1. hcp Pd, biaxially strained by -1% in the (10-10) plane: rev-vdW-DF2 atomic volume 15.1 Å^3/atom [lab value: unstrained Pd (Fm-3m): volume = 14.75 Å³/atom (diffraction)]
2. MoSSe (P-6m2): PBE+D3(BJ) ΔH_f -0.84 eV atom⁻¹
3. TaMo7 (C2/m): MACE-MPA-0 (machine-learned potential) bulk modulus K 311 GPa
4. VReS4, sheet, +4.5% uniaxial strain along a shortest lattice vector, other dimensions held: GGA-PBE mean nearest-neighbour (NN) spacing 2.361 Å, separation of the outermost nuclei along the surface normal 3.020 Å, distance from sulfur to the closest atom in its first coordination shell 2.352 Å, longest S bond length in the first coordination shell 2.407 Å
5. Sn2CSi (P21/m): r²SCAN near-Fermi-level density of states (DOS, window half-width ≈ 0.2 eV) 0.065 states/eV per atom
6. CrGeO4 (Cmmm): GGA-PBE max. atomic spin moment m_s 1.739 μ_B
7. SrBaTi2O6 (Fm-3m): GGA-PBE atomic volume 12.6 Å^3/atom
8. Mo3PdPt2Si3 (P3m1): PET-OMat-S (machine-learned potential) lowest optical phonon frequency at Γ (imaginary shown as negative) 26.95 cm⁻¹
9. Cd4ZnSe2Te3 (Imm2): PET-OMAD-S (machine-learned potential) Voigt–Reuss–Hill shear modulus 15.70 GPa, E_VRH 42.22 GPa, Hill-averaged Poisson ratio 0.345, speed of sound (longitudinal, polycrystalline) 3.395 km s⁻¹, polycrystalline transverse sound velocity 1.651 km s⁻¹, Debye temperature from elastic constants 176.9 K
10. NbAs2 (I4/mmm): vdW-DF-C09 ΔH_f -0.40 eV atom⁻¹
11. PtPdMg2 (C2/m): GGA-PBE atomic volume 16.6 Å^3/atom
12. Ti2Se3S, freestanding sheet: r²SCAN calculated E_g^dir 0.935 eV
13. MgZn5O6 (R3), biaxially strained by +1% in the (0001) plane: GGA-PBE direction-averaged hole mass m_h (harmonic mean) 0.608 m0
14. CaHgOS (P63mc): SevenNet-0 (machine-learned potential) atomic volume 20.5 Å^3/atom
15. Cu2InGaSe4 (Ama2): GGA-PBE energy per atom referenced to the I-4 atomic arrangement 32.82 meV per atom
16. SnSi6C7 (I-4m2), biaxially strained by -2% in the (001) plane: PET-OMat-S (machine-learned potential) atomic volume 10.9 Å^3/atom
17. ZrHfCN (Cm), biaxially strained by +2% in the (010) plane: GGA-PBEsol near-Fermi-level density of states (DOS, window half-width ≈ 0.2 eV) 0.256 states/eV per atom
18. Sr2HfTiO6 (Amm2): GGA-PBEsol lowest optical phonon frequency at Γ (imaginary shown as negative) 72.89 cm⁻¹
19. ZnCdHfGeO6 (R3), biaxially strained by +0.75% in the (0001) plane: HSE calculated E_g^dir 3.955 eV
20. Ca3GeAs (Pm-3m): MS2 atomic volume 32.8 Å^3/atom
21. AlB7As8 (Fmm2): rev-vdW-DF2 calculated E_gap 0.49 eV
22. Na3BN2 (P21/c), biaxially strained by -0.8% in the (100) plane: GGA-PBEsol direction-averaged hole mass m_h (harmonic mean) 3.070 m0, strain energy per atom 0.510 meV per atom, avg. in-plane stress (+ = tension) -0.677 GPa
23. AlInN2 (Cm), +0.75% biaxial strain in the (001) plane: GGA-PBEsol electron band mass 0.16 m0
24. La3Ni4Si4 (Immm), -1% biaxial strain in the (001) plane: GGA-PBEsol unit-cell edge length a 4.031 Å, lattice constant b 4.103 Å, c-axis lattice parameter 23.62 Å, crystallographic density D_x 6.493 g/cm³, mean nearest-neighbour (NN) spacing 2.539 Å, distance from nickel to the closest atom in its first coordination shell 2.324 Å [lab value: La3Ni4Si4 (Immm): a = 4.13, b = 4.176, c = 23.578 Å (X-ray diffraction, on the paper's own axes)]